Simulation summary

We ran r2SCAN on β-yttrium disilicate (C2/m, monoclinic) (+2% biaxial strain in the (001) plane, other dimensions held) and found that its ε(0) is 9.3.
We ran r²SCAN+D3(BJ) on Ba2ScO3Cl (P4/nmm) and found that its ε(0) is 15.6.
When SrPb₄Se₂S₃ (Immm, orthorhombic) is calculated with PBEsol (remark: doubtful), the ε(0) is 94.9.
We ran r2SCAN on As₄SiS₈ (F4̄3m, cubic) (at 0.5 GPa) and found that its ε(0) is 27.0.
We ran r2SCAN on GeS2 (Fdd2) (+3% shear strain between [001] and [010]) and found that its ε(0) is 6.2.
We ran r²SCAN+D4 on GaS (Pnnm) and found that its ε(0) is 10.1. Experiment gives GaS (P63/mmc) a static permittivity of 8.63 (average over crystal directions).
When Sc₂Hf₂O₅Se₂ (I4/mmm, tetragonal) is calculated with r2SCAN, the ε(0) is 26.1.
When GaNbO4 (C2/m) (-1.5% biaxial strain in the (001) plane) is calculated with PBEsol, the ε(0) is 14.6.
When Cu2ZnSiS4 (Pc) (-1.2% biaxial strain in the (100) plane) is calculated with PBEsol, the ε(0) is 9.6.
When MgBiS₂Br (C2/m, monoclinic) is calculated with r2SCAN, the ε(0) is 21.3.
We ran r2SCAN on Sr6Te2S3Se (C2) and found that its ε(0) is 12.0.
When ordered BeS₀.₂Te₀.₈ (Imm2, orthorhombic) is calculated with PBEsol, the ε(0) is 8.7.
When Zn₂Cd₂Se₃Te (Pm, monoclinic) is calculated with r2SCAN (remark: doubtful), the ε(0) is 10.4.
We ran PBEsol on MgCdZn₃S₅ (R3m, rhombohedral) (+2% biaxial strain in the (0001) plane) and found that its ε(0) is 9.1.
When MgCuAgHfTe₄ (I4̄, tetragonal) is calculated with PBEsol (remark: doubtful), the ε(0) is 11.8.
When Rb3K2AgO2Te (P-4m2) is calculated with r2SCAN, the ε(0) is 7.2.